{"compound": "monoclinic LiN3", "space_group": "C2/m", "method": "HSE06", "bulk modulus in HSE06 [GPa]": 35, "shear modulus in HSE06 [GPa]": 14, "Young's modulus in HSE06 [GPa]": 36, "experimental value": "bulk modulus 19.1 GPa (equation of state)"}
{"compound": "rhombohedral BiLiSe2", "space_group": "R-3m", "method": "HSE06", "bulk modulus in HSE06 [GPa]": 40, "shear modulus in HSE06 [GPa]": 24, "Young's modulus in HSE06 [GPa]": 59}
{"compound": "tetragonal ordered Hf0.5Zr0.5Cu", "space_group": "P4mm", "method": "HSE06", "bulk modulus in HSE06 [GPa]": 122, "shear modulus in HSE06 [GPa]": 56, "Young's modulus in HSE06 [GPa]": 146}